DFT results

monoclinic Bi<sub>2</sub>SbO<sub>6</sub> [#15], start: r²SCAN | G0W0@r²SCAN | least direct gap by G0W0 from r2SCAN: 3.14 eV | excess of the least direct gap over the band gap by G0W0 from r2SCAN: 0.00 eV
tetragonal ZnMg<sub>3</sub>O<sub>4</sub> [#139], start: r²SCAN | G0W0@r²SCAN | least direct gap by G0W0 from r2SCAN: 6.57 eV | excess of the least direct gap over the band gap by G0W0 from r2SCAN: 1.21 eV
hexagonal Be<sub>3</sub>BaO<sub>4</sub> [#190] | G0W0@r²SCAN | least direct gap by G0W0 from r2SCAN: 6.85 eV | excess of the least direct gap over the band gap by G0W0 from r2SCAN: 0.11 eV
Sb2O5 [C2/c], start: r²SCAN | G0W0@r²SCAN | least direct gap by G0W0 from r2SCAN: 3.41 eV | excess of the least direct gap over the band gap by G0W0 from r2SCAN: 0.02 eV
orthorhombic AcLuSe<sub>3</sub> [#62], start: r²SCAN | G0W0@r²SCAN | least direct gap by G0W0 from r2SCAN: 3.57 eV | excess of the least direct gap over the band gap by G0W0 from r2SCAN: 0.00 eV
rhombohedral MgCaS<sub>2</sub> [#166], start: r²SCAN | G0W0@r²SCAN | least direct gap by G0W0 from r2SCAN: 5.62 eV | excess of the least direct gap over the band gap by G0W0 from r2SCAN: 0.85 eV
MgGa2GeP4 [I-42m], start: r²SCAN | G0W0@r²SCAN | least direct gap by G0W0 from r2SCAN: 2.38 eV | excess of the least direct gap over the band gap by G0W0 from r2SCAN: 0.00 eV
monoclinic K<sub>2</sub>TiO<sub>4</sub> [#15], start: r²SCAN | G0W0@r²SCAN | least direct gap by G0W0 from r2SCAN: 6.10 eV | excess of the least direct gap over the band gap by G0W0 from r2SCAN: 0.07 eV
hexagonal Ga<sub>2</sub>SeS [#186], start: r²SCAN | G0W0@r²SCAN | least direct gap by G0W0 from r2SCAN: 2.59 eV | excess of the least direct gap over the band gap by G0W0 from r2SCAN: 0.04 eV
monoclinic Sr<sub>3</sub>Ge<sub>2</sub>Sb<sub>4</sub> [#14], start: r²SCAN | G0W0@r²SCAN | least direct gap by G0W0 from r2SCAN: 1.10 eV | excess of the least direct gap over the band gap by G0W0 from r2SCAN: 0.04 eV
BiAs3O6 [P21], start: r²SCAN | G0W0@r²SCAN | least direct gap by G0W0 from r2SCAN: 4.75 eV | excess of the least direct gap over the band gap by G0W0 from r2SCAN: 0.00 eV
LiSr2Nd6Al3O16 [P4/mmm] | G0W0@r²SCAN (remark: 4f levels left out) | least direct gap by G0W0 from r2SCAN: 4.67 eV | excess of the least direct gap over the band gap by G0W0 from r2SCAN: 0.00 eV
monoclinic HoMoO4Cl [C2/m] | G0W0@r²SCAN (remark: 4f levels left out) | least direct gap by G0W0 from r2SCAN: 5.74 eV | excess of the least direct gap over the band gap by G0W0 from r2SCAN: 0.32 eV
Rb5Ti4O6F9 [Cm], start: r²SCAN | G0W0@r²SCAN | least direct gap by G0W0 from r2SCAN: 4.80 eV | excess of the least direct gap over the band gap by G0W0 from r2SCAN: 0.00 eV
TaBO4 [I41/amd], start: r²SCAN | G0W0@r²SCAN | least direct gap by G0W0 from r2SCAN: 5.69 eV | excess of the least direct gap over the band gap by G0W0 from r2SCAN: 0.06 eV
zinc blende MgSe, start: r²SCAN | G0W0@r²SCAN | least direct gap by G0W0 from r2SCAN: 4.63 eV | excess of the least direct gap over the band gap by G0W0 from r2SCAN: 0.00 eV [expt.: band gap 4.05 eV (zinc blende, 300 K)]
orthorhombic CdOHF [#62], start: r²SCAN | G0W0@r²SCAN | least direct gap by G0W0 from r2SCAN: 4.83 eV | excess of the least direct gap over the band gap by G0W0 from r2SCAN: 0.00 eV
tetragonal AlCdBS<sub>4</sub> [#82] | G0W0@r²SCAN | least direct gap by G0W0 from r2SCAN: 4.53 eV | excess of the least direct gap over the band gap by G0W0 from r2SCAN: 0.00 eV
trigonal Mo<sub>5</sub>W<sub>4</sub>Se<sub>6</sub>S<sub>36</sub> [#143], start: r²SCAN | G0W0@r²SCAN | least direct gap by G0W0 from r2SCAN: 2.48 eV | excess of the least direct gap over the band gap by G0W0 from r2SCAN: 0.00 eV
LiMg2InTe4 [I-42m], start: r²SCAN | G0W0@r²SCAN | least direct gap by G0W0 from r2SCAN: 3.28 eV | excess of the least direct gap over the band gap by G0W0 from r2SCAN: 0.00 eV
cubic ZnMg<sub>3</sub>Te<sub>4</sub> [#215], start: r²SCAN | G0W0@r²SCAN | least direct gap by G0W0 from r2SCAN: 3.48 eV | excess of the least direct gap over the band gap by G0W0 from r2SCAN: 0.00 eV
o'-P<sub>2</sub>O<sub>5</sub> [#62] | G0W0@r²SCAN | least direct gap by G0W0 from r2SCAN: 9.36 eV | excess of the least direct gap over the band gap by G0W0 from r2SCAN: 0.00 eV
monoclinic SnSc<sub>2</sub>Na<sub>2</sub>S<sub>6</sub> [#12], start: r²SCAN | G0W0@r²SCAN | least direct gap by G0W0 from r2SCAN: 3.13 eV | excess of the least direct gap over the band gap by G0W0 from r2SCAN: 0.40 eV
La8PdTa6WO32 [P1], start: r²SCAN | G0W0@r²SCAN | least direct gap by G0W0 from r2SCAN: 2.40 eV | excess of the least direct gap over the band gap by G0W0 from r2SCAN: 0.04 eV
K3YIr2Te6 [C2/m], start: r²SCAN | G0W0@r²SCAN | least direct gap by G0W0 from r2SCAN: 1.78 eV | excess of the least direct gap over the band gap by G0W0 from r2SCAN: 0.11 eV
calcite-type InBO<sub>3</sub> [#167], start: r²SCAN | G0W0@r²SCAN | least direct gap by G0W0 from r2SCAN: 6.04 eV | excess of the least direct gap over the band gap by G0W0 from r2SCAN: 0.49 eV
RuOs3P8 [P2/m], start: r²SCAN | G0W0@r²SCAN | least direct gap by G0W0 from r2SCAN: 1.42 eV | excess of the least direct gap over the band gap by G0W0 from r2SCAN: 0.33 eV
cubic Pd<sub>2</sub>Y<sub>2</sub>O<sub>7</sub> [#227] | G0W0@r²SCAN | least direct gap by G0W0 from r2SCAN: 2.79 eV | excess of the least direct gap over the band gap by G0W0 from r2SCAN: 0.38 eV
monoclinic Sr<sub>2</sub>P<sub>2</sub>S<sub>6</sub> [#14], start: r²SCAN | G0W0@r²SCAN | least direct gap by G0W0 from r2SCAN: 4.99 eV | excess of the least direct gap over the band gap by G0W0 from r2SCAN: 0.00 eV
tetragonal PtK<sub>2</sub>SiTe<sub>4</sub> [#140], start: r²SCAN | G0W0@r²SCAN | least direct gap by G0W0 from r2SCAN: 2.43 eV | excess of the least direct gap over the band gap by G0W0 from r2SCAN: 0.30 eV
orthorhombic CdNaP [#62] | G0W0@r²SCAN | least direct gap by G0W0 from r2SCAN: 0.90 eV | excess of the least direct gap over the band gap by G0W0 from r2SCAN: 0.00 eV
Zn3V2O8 [Cmce] | G0W0@r²SCAN | least direct gap by G0W0 from r2SCAN: 4.76 eV | excess of the least direct gap over the band gap by G0W0 from r2SCAN: 0.07 eV [expt.: band gap 2.96 eV (powder, UV-vis absorption edge with integrating sphere)]